L12 FeNi3 by r2SCAN meta-GGA => density of states within about 0.4 eV of the Fermi energy 0.600 states/eV per atom, spin polarization near the Fermi level -56.46 %, highest spin moment of any atom 3.167 μ_B; vs lab value: ordered moment 2.97 μB (for Fe, neutron diffraction)
Ti2P (P-62m), neutral Ti vacancy (11-fold site), 27-atom cell, P-rich by PET-MAD-S 1.6 (machine-learned potential) => formation energy 0.88 eV
Cd3SeS2(110) slab (Cmc21, no. 36), film 6.3 angstroms in thickness by DFT (PBEsol) => electron affinity 4.06 eV
SiCO4 (C2221), (110) surface, 4.4 Å film by PBE0@PBE => calculated min. direct gap 9.232 eV
tetragonal silver iodide (P4/nmm, no. 129), isolated sheet, 1-layer slab by PBE+D4 => calculated band gap 2.06 eV; vs lab value: bulk AgI (wurtzite, P63mc): band gap 2.8 eV (300 K)
Ge2SnN4 (Cc) by DFT (PBE) => bulk modulus 138 GPa
BaPbSn2O6 (Amm2), neutral Sn vacancy, 30-atom cell, from the pure elements by rev-vdW-DF2 (remark: doubtful: it includes the strain energy of another functional's geometry) => formation energy 6.68 eV
BiSb3Se2Te4, Ge substitutional on Sb (Ge_Sb) (site 2 of 3) in a sheet, 1 out of 6 by SCAN => workfunction 5.21 eV
ordered Ge0.5Si2.5N4 (Pm, no. 6), C substitutional on N (C_N) (site 3 of 8), 1 out of 16 by PBE+D3 => calculated widest gap in the density of states around EF 3.142 eV, calculated energy separation between the highest filled and lowest empty states 0.621 eV
Sc2AlN3 (Immm, no. 71), neutral N-site vacancy (V_N) (site 2 of 2), pure-element reservoirs, 30-atom supercell by RPBE (remark: doubtful: it includes the strain energy of another functional's geometry) => formation energy 3.07 eV
trigonal lithium niobate(11-20) slab, film 10.3 angstroms in thickness by DFT (PBE) (remark: doubtful: it includes the strain energy of another functional's geometry) => specific surface energy 0.93 J/m^2
wurtzite ZnS (P63mc), (10-10) surface, 9.8 Å film by PET-OMAD-S (machine-learned potential) => specific surface energy 0.46 J/m^2
ScAl3N4 (Pm-3m), O substituting for N (next to 6 Al), 6.25% O by DFT (PBE) (remark: doubtful: the moment doesn't fit the electron count, so bands are partly filled on this k-mesh) => calculated widest gap in the density of states around EF 2.287 eV, calculated energy separation between the highest filled and lowest empty states 0.000 eV
TiAlO3(11-20) slab (R3c, no. 161), film 5.0 angstroms in thickness by DFT (PBEsol) => magnetic moment per atom 0.20 Bohr magnetons per atom
ordered Hf0.5Zr0.25Ti0.25O2 (Pmm2, no. 25), neutral O-site vacancy (V_O) (site 8 of 8), pure-element reservoirs, 24-atom supercell by MACE-MPA-0 (machine-learned potential) => formation energy 6.14 eV
rock-salt KCl (Fm-3m), (001) surface, 15.6 Å film by DFT (PBE) (remark: doubtful: it includes the strain energy of another functional's geometry) => specific surface energy 0.10 J/m^2; vs lab value: surface energy 0.11 J/m² ((001) face, extrapolated to 0 K, cleavage or contact angle)
Sn3S2Se3Te (Cm), sheet, 2 layers by DFT-LDA => calculated band gap 0.00 eV
CaAl2Si2 (P-3m1, no. 164), Zn substitutional on Al (Zn_Al), 1 out of 12 by MACE-MPA-0 (machine-learned potential) => substitution energy 0.32 eV
CsTlClI(110) slab (P4mm, no. 99), film 3.4 angstroms in thickness by HSE06@PBE => calculated band gap 3.59 eV
ordered In0.5Ga0.5Se0.5Te0.5 (Cm, no. 8) by PBE+D3(BJ) => a-axis length 16.79 angstrom, unit-cell edge length b 4.056 angstrom, unit cell dimension c 6.962 angstrom, calculated density 5.511 g cm⁻³, mean nearest-neighbor separation 2.619 angstrom, lattice angle β of the conventional cell 96.30 deg
ordered Zn0.25Cd0.75Te (Pm-3m, no. 221) by PBE+D3(BJ) (remark: doubtful: it includes the strain energy of another functional's geometry) => alloy formation enthalpy from the Fm-3m parent compounds CdTe and ZnTe 24.33 meV per atom
ordered AlP0.5As0.5 (R3m, no. 160), Pb substitutional on Al (Pb_Al) (next to 3 As and 1 P), in-plane biaxial strain of -1%, (0001) orientation (pseudocubic {111}), 1-in-14 substitution by HSE06 hybrid DFT => calculated widest gap in the density of states around EF 1.510 eV, calculated energy separation between the highest filled and lowest empty states 0.000 eV
W2As3 (C2/m, no. 12) by DFT (PBE) => density of states within about 0.4 eV of the Fermi energy 0.406 states/eV per atom
ordered Mg0.5Zn0.5O(11-20) slab (R-3m, no. 166), film 6.1 angstroms in thickness by PBE+D3(BJ) => VBM depth below vacuum 4.91 eV